Computed values

Mg3P2 (Ia-3) | DFT (r2SCAN) | bulk modulus 62 GPa
orthorhombic IrTi$_3$N (#63) | DFT-PBEsol | bulk modulus 221 GPa
tetragonal MgNaAs (#129) | r2SCAN+rVV10 | bulk modulus 37 GPa
rock-salt ScBi (Fm-3m) | DFT (r2SCAN) | bulk modulus 64 GPa
tetragonal GaMn$_3$ (#139) | DFT (r2SCAN) | bulk modulus 76 GPa
tetragonal PtRhMn$_6$ (#123) | DFT (r2SCAN) | bulk modulus 123 GPa
α-Ga$_4$GeO$_8$ | DFT (r2SCAN) | bulk modulus 176 GPa
Ti4Tc3Pt (Pmmm) | DFT (r2SCAN) | bulk modulus 217 GPa
ZrCoGe2 (Pbam) | DFT (r2SCAN) | bulk modulus 143 GPa
rutile (TiO$_2$) | DFT (r2SCAN) | bulk modulus 235 GPa [measured: bulk modulus = 215 GPa (rutile)]
monoclinic Zn$_2$Si$_2$AsP$_3$ (#5) | r2SCAN+rVV10 | bulk modulus 92 GPa
rhombohedral BaNb$_2$O$_{11}$P$_2$ (#166) | DFT (r2SCAN) | bulk modulus 86 GPa
Ni2GaGe3 (C2221) | DFT (r2SCAN) | bulk modulus 127 GPa
high-temperature clinoenstatite (MgSiO$_3$) (#15) | DFT (r2SCAN) | bulk modulus 120 GPa [measured: bulk modulus = 104 GPa (clinoenstatite HP-C2/c, high-pressure phase)]
Ba2ZnGeSi2 (Fmmm) | DFT (r2SCAN) | bulk modulus 54 GPa
Magnéli phase V$_5$O$_9$ | DFT (r2SCAN) | bulk modulus 213 GPa
orthorhombic Ni$_2$Co$_2$MgY (#44) | DFT (r2SCAN) | bulk modulus 122 GPa
Ag2CdGeTe2Se2 (C2) | r2SCAN+rVV10 | bulk modulus 43 GPa
tetragonal SrN$_2$ (#139) | DFT (r2SCAN) | bulk modulus 75 GPa [measured: bulk modulus = 78 GPa (298 K, synchrotron powder XRD in a diamond-anvil cell)]
trigonal NbGa$_3$Ba$_3$Si$_2$O$_{14}$ (#150) | DFT (r2SCAN) | bulk modulus 99 GPa
rhombohedral FeRu$_2$Si (#166) | DFT (r2SCAN) | bulk modulus 260 GPa
rhombohedral Zn$_{16}$NiY$_2$ (#160) | DFT (r2SCAN) | bulk modulus 98 GPa
LaRhIn (P-62m) | DFT (r2SCAN) | bulk modulus 90 GPa
tetrahedral FeLiO$_2$ | r2SCAN+U | bulk modulus 88 GPa [measured: FeLiO2 (disordered rock salt, Fm-3m): bulk modulus = 152.8 GPa (300 K, synchrotron powder XRD)]
half-Heusler PtYSb | DFT (r2SCAN) | bulk modulus 108 GPa
hexagonal AlInO$_3$ (#194) | DFT (r2SCAN) | bulk modulus 208 GPa
tetragonal Bi$_3$Ba$_5$O (#140) | r2SCAN+rVV10 | bulk modulus 29 GPa
parawollastonite (CaSiO3) (P21/c) | DFT (r2SCAN) | bulk modulus 103 GPa [measured: CaSiO3 (perovskite, Pm-3m): bulk modulus = 246 GPa (from high-pressure compression data, K0' = 4, not quenchable)]
orthorhombic CrOF (#59) | r2SCAN+U+rVV10 | bulk modulus 84 GPa
rhombohedral Rh$_3$Mg$_2$Si (#166) | DFT (r2SCAN) | bulk modulus 158 GPa
cubic BeZn$_3$Te$_4$ (#215) | r2SCAN+rVV10 | bulk modulus 54 GPa
rhombohedral Au$_3$K$_2$CsSb$_2$ (#166) | r2SCAN+rVV10 | bulk modulus 24 GPa